Calculated properties

CeGa (space group Cmcm) was studied in GGA-PBEsol, where its magnetic moment equals 0.5 μB/atom.
Within r2SCAN meta-GGA, HoSe (space group I4/mmm) (uniaxial [100] strain of +3%, laterally clamped) is found to have a computed bandgap energy of 0.0 eV.
Within vdW-DF-C09, MnAu3 (space group I4/mmm) (remark: not the ground state) is found to have a DOS within ~0.2 eV of EF of 0.481 states/eV per atom, a spin polarization near the Fermi level of -41.63 % and a largest on-site spin moment of 4.024 μB.
Within HSE06 hybrid DFT, Ba4Bi2S (space group I4/mmm) (external pressure of 1.5 GPa) is found to have a relative volume change of -4.614 %.
Within GGA-PBEsol, Hf3VRh4 (space group I4/mmm) (in the unit cell of Nb3VRh4) is found to have an average distance from each atom to its closest neighbor of 2.739 angstrom and an average Hf-site bond length (12 nearest neighbors) of 2.758 angstrom.
Within MN12-L, Hf3Zr2SSe9 (space group P3m1) is found to have a computed lowest direct bandgap of 1.613 eV.
Within N12, Pd7Ni3 (space group C2/m) is found to have a DOS within ~0.2 eV of EF of 1.658 states/eV per atom, a spin polarization near the Fermi level of -60.22 % and a largest on-site spin moment of 0.774 μB.
Within HSEsol, YScAl4N6 (space group Pm) (+2.4% axial strain in the [001] direction) is found to have a computed bandgap energy of 2.4 eV.
SeBr3 (space group Cm) was studied in PET-OMat-S+D3(BJ) (machine-learned potential), where its volume equals 31 A^3/atom.
Within r2SCAN meta-GGA, Y5Ti3N8 (space group R-3m) (-0.8% axial strain in the [1-100] direction) is found to have a unit-cell parameter a of 6.505 angstrom, a lattice constant c of 16.15 angstrom, a density ρ of 5.865 g/cm3, an average distance from each atom to its closest neighbor of 2.257 angstrom, a shortest Y–neighbor distance in the first coordination shell of 2.309 angstrom and a first-shell Y bond distance (max.) of 2.427 angstrom.
α-TeO2 (space group P41212) (+2% axial strain in the [001] direction) was studied in LAK, where its volume equals 16 A^3/atom. Experimentally, unstrained TeO2 (P41212) has a volume of 14.70 Å³/atom (diffraction).
Within revTPSS, Ti4AuAsC2 (space group P-6m2) (in the unit cell of Ti4AuAsN2) is found to have a DOS within ~0.2 eV of EF of 0.709 states/eV per atom.
HfNbF6 (space group Fm-3m) was studied in r2SCAN meta-GGA (remark: doubtful: a missing or small moment may come from starting with too little spin, or none), where its DOS within ~0.2 eV of EF equals 1.346 states/eV per atom.
Ru4Pt (space group Immm) was studied in DFT-LDA, where its DOS within ~0.2 eV of EF equals 0.864 states/eV per atom.
Within SevenNet-0 (machine-learned potential), KCdGeO3F (space group P-6m2) is found to have an E_f of -1.5 eV per atom.
Within r2SCAN meta-GGA, BaSrAg2Te2F2 (space group P4mm) is found to have a harmonic mean of the directional hole effective masses of 0.530 m_e.
Cu2HgPbS3Se (space group Cm) was studied in DFT-LDA, where its DOS within ~0.2 eV of EF equals 0.271 states/eV per atom.
Within optB88-vdW, C10H18Br2N4S2Sn (space group P-1) (-1.2% axial strain in the [010] direction) (remark: doubtful: the cell's symmetry or starting geometry may have kept it from a lower structure) is found to have a conduction-band effective mass of 3.45 m_e.
Mo2IrO6 (space group P-3m1) was studied in HSE06 hybrid DFT (remark: not the ground state), where its E_f equals -1.3 eV per atom.
Ag4SiCSe6 (space group Pm) was studied in r2SCAN meta-GGA, where its volume equals 24 A^3/atom.
Within GGA-PBEsol, Ga5N3P2 (space group R3m) is found to have a volume of 15 A^3/atom.
CHBr3 (space group P63) (external pressure of 3 GPa) was studied in HSE06+D3, where its computed lowest direct bandgap equals 4.929 eV.
Ti2Au2AlTl (space group P-4m2) was studied in GGA-PBEsol (remark: without LO-TO splitting), where its highest Γ-point phonon frequency equals 291 cm⁻¹.
Nb2WCo4Ag (space group Pmmm) (-1.5% axial strain in the [100] direction) was studied in GGA-PBEsol, where its DOS within ~0.2 eV of EF equals 0.922 states/eV per atom, its E(ε) − E(0) equals 1.696 meV/atom and its stress along the uniaxial loading direction (positive for tension) equals -2.443 GPa.